Formula & Symmetry & System & expt. & Theory & Remark & Result \\
\hline
orthorhombic Bi3NbO7 & C222_1 & - & - & r2SCAN & - & calculated density 8.44 g/cm3; formation energy with respect to competing phases 17 meV per atom; cohesive energy of the solid 4.84 eV atom⁻¹ \\
Sr4GeTe2 & Cc & (22-1) surface & - & r²SCAN+rVV10 & may be polar & γ_surf 0.7 J/m² \\
KBiNiO3 & P21/m & (12-1) surface, no spin & - & r2SCAN & - & γ_surf 0.5 J/m² \\
rhombohedral Ga2Ge2AsTe & R-3m & - & - & G0W0 with spin-orbit coupling & - & calculated energy gap 0.7 eV \\
Td-molybdenum(IV) telluride & - & - & MoTe2 (P21/m): formation enthalpy = -84 kJ/mol (powder, 298.15 K, quoted from O'Hare and Hope) & r²SCAN+rVV10 & - & enthalpy of formation -0.3 eV atom⁻¹ \\
tetragonal Fe9Ga(121) slab & P4/m & - & - & r2SCAN & - & workfunction 4.8 eV \\
gamma-GeSi2N4 & - & - & - & HSE06 & - & calculated energy gap 4.7 eV \\
orthorhombic Sc4Rh3Sn(001) slab & Amm2 & - & - & RPBE & on the first side of (001), next to Rh, Sc and Sn & RPBE dissociative adsorption energy of N2 (adjacent fragments) -1.50 eV \\